Formula	Symmetry	System	Method	Remark	Result	experiment
orthorhombic Cu2HgSiTe2S2	Fmm2	-	vdW-DF2	-	Cu2HgSiTe4–Cu2HgSiS4 mixing energy (I-42m endmembers as reference) 31.76 meV/atom	-
Au2Sn2Sb	Cmc21	Pb substituting for Sn (next to 3 Au and 1 Sb), 1 in 12	OFR2	doubtful: it includes the strain energy of another functional's geometry	substitution energy 0.06 eV	-
hexagonal HfNbCS	P-6m2	-	PBEsol	-	a-axis lattice constant 3.316 Å; cell length c 11.66 Å; D_calc 9.438 g/cm3; average nearest-neighbor distance ⟨dNN⟩ 2.325 Å; minimum nearest-neighbour distance 2.229 Å	-
hexagonal cadmium oxide (CdO)	P6_3/mmc	(10-11) facet, 8.2-Å-thick slab	r2SCAN	-	γ_surf 1.05 J m-2	CdO (Fm-3m): mean surface energy 0.5 J/m² (rough surface enthalpy from heat of dissolution of powder, heat of solution calorimetry)
SrIr2GaSn	P4/nmm	neutral Ir vacancy (4-fold site), 30-atom cell	PBEsol	-	D(E) averaged from about 0.4 eV below to about 0.4 eV above EF 0.507 states/eV per atom	-
tetragonal Sc12In3Sn	P4/mmm	Cd replacing In (site 1 of 2), substituted fraction x = 1/6	PBEsol	-	D(E) averaged from about 0.4 eV below to about 0.4 eV above EF 1.461 states/eV per atom	-
tetragonal VMo4GeSi2	I4/mcm	(101) facet, 6.5-Å-thick slab	PBEsol+DMFT	-	highest long-lived on-site d-electron moment in the paramagnetic (PM) phase 0.353 μB; largest instantaneous d-shell moment m_inst 1.944 μB; m*/m_band 1.178	-
orthorhombic Ti2NbCo3	Imma	neutral Co on the Ti site (12-fold site), supercell size: 24 atoms, reference: pure elements	LDA	doubtful: it includes the strain energy of another functional's geometry	formation enthalpy 1.54 eV	-
cubic VMn2Ga	Fm-3m	(110) facet, 4.1-Å-thick slab	r2SCAN	doubtful	average nearest-neighbor distance ⟨dNN⟩ 2.597 Å; z_max − z_min of the slab's atomic positions 2.437 Å; minimum nearest-neighbour distance 2.580 Å	-
KSmS2	R-3m	-	MACE-MPA-0 (machine-learned potential)	-	atomic volume 27.5 Å³/atom	volume 26.78 Å³/atom (293 K, diffraction)
TaWCr2	Fm-3m	(110) surface, 4.3 Å film	HSE03+SOC	doubtful: it includes the strain energy of another functional's geometry	γ_surf 3.37 J m-2	-
monoclinic Zn3Mo2O9	P2_1/m	Ti replacing Zn (site 2 of 3), substituted fraction x = 1/6	PBEsol+SOC	-	M_tot per cell 1.993 μB; maximum site-projected spin moment 0.758 μB; largest single-atom μ_orb (magnitude) 0.018 μB	-
orthorhombic CrGe2	Pnma	-	HSE06	doubtful: it includes the strain energy of another functional's geometry	E_form 0.34 eV/atom	-
monoclinic pentamagnesium digallide (Mg5Ga2)	C2/c	(001) facet, 4.5-Å-thick slab	r2SCAN	-	calculated energy gap 0.00 eV	-
Rh2O3(II)-type Fe2O3	Pbcn	Ni substituting for Fe, 1 in 16	r2SCAN	doubtful: the run may have ended in a false, metastable or unconverged electronic or spin state	a-axis lattice constant 7.224 Å; b lattice parameter 4.976 Å; cell length c 5.146 Å; mean distance between the dopant and its 6 nearest neighbours 2.046 Å; relative variation of the volume per atom -7.700 %	-
triclinic Ac2MnO2Se2	P-1	-	HLE17	-	maximum site-projected spin moment 4.539 μB	-
orthorhombic SrTiSi2O7	Cmcm	Fe replacing Si, substituted fraction x = 1/8	r2SCAN	-	substitution energy 6.29 eV	-
monoclinic Ga7N3P4	Cm	Si replacing Ga (site 4 of 7), substituted fraction x = 1/21	PBEsol	-	substitution energy -0.32 eV	-
BaSr2CrF8	P-1	(110) surface, 3.5 Å film	HSE06	-	γ_surf 0.31 J m-2	-
tetragonal CrCoNi2	P4/mmm	-	r2SCAN	doubtful	arithmetic mean of the Voigt and Reuss shear moduli 103.7 GPa; Hill-averaged Young's modulus 265.4 GPa; C11 256.0 GPa; C12 182.9 GPa; C13 149.3 GPa; C33 329.7 GPa	-
ScNi2Al3	P63/mmc	neutral Al vacancy (4-fold site), 48-atom cell, from the pure elements	PBEsol	-	formation enthalpy 1.81 eV	-
trigonal ordered Si0.5Ge0.3125Sn0.1875	P3m1	neutral Ge monovacancy (site 5 of 5), supercell of 64 atoms	PBEsol	doubtful	M_tot per cell 0.454 μB; maximum site-projected spin moment 0.086 μB	-
trigonal Sc3AsS2	P-3m1	Si replacing As, substituted fraction x = 1/4	SOGGA	-	D(E) averaged from about 0.4 eV below to about 0.4 eV above EF 0.387 states/eV per atom	-
tetragonal LiZr3	I4/mmm	-	vdW-DF3-opt1	-	D(E) averaged from about 0.4 eV below to about 0.4 eV above EF 1.078 states/eV per atom	-
rhombohedral LiVSe2	R3m	(11-20) facet, 6.7-Å-thick slab	LDA	-	electron affinity χ 4.97 eV	-
orthorhombic Sc8Sn3GeN2	Amm2	-	PBEsol	-	D(E) averaged from about 0.4 eV below to about 0.4 eV above EF 0.640 states/eV per atom; Sc4Sn2N–Sc4Ge2N mixing energy (I4/mmm endmembers as reference) 10.47 meV/atom	-
monoclinic Sr4Mg4GaSn3	Pm	-	PET-OMat-S (machine-learned potential)	-	arithmetic mean of the Voigt and Reuss shear moduli 22.23 GPa; Hill-averaged Young's modulus 54.66 GPa; highest Γ-point phonon frequency of the simulation cell 215.8 cm⁻¹; SrMgSn–SrMgGa mixing energy (Pnma endmembers as reference) 6.504 meV/atom; polycrystalline Poisson's ratio ν (Hill average) 0.230; isotropic aggregate VP 3.929 km s⁻¹	-
monoclinic ScHf5C6	C2/m	-	PBEsol	without LO-TO splitting	highest-frequency Γ mode without LO–TO splitting 683 cm⁻¹	-
Li2ZrO3	Cmmm	(100) surface, 6.3 Å film	HSE06	-	average nearest-neighbor distance ⟨dNN⟩ 1.984 Å; z_max − z_min of the slab's atomic positions 4.352 Å; minimum nearest-neighbour distance 1.770 Å	-
tetragonal V2Pt3Zn	P4/mmm	(101) facet, 10.6-Å-thick slab	PBEsol	-	electron work function 4.50 eV	-
trigonal LiMg2Ni3H9	P-3m1	-	mBEEF	doubtful: it includes the strain energy of another functional's geometry	LiNiH3–MgNiH3 mixing energy (Pm-3m endmembers as reference) -20.33 meV/atom	-
thortveitite-type indium disilicate	-	Nb replacing Si, dopant: Nb, 25%	HSE06	-	M_tot per cell 1 μB	-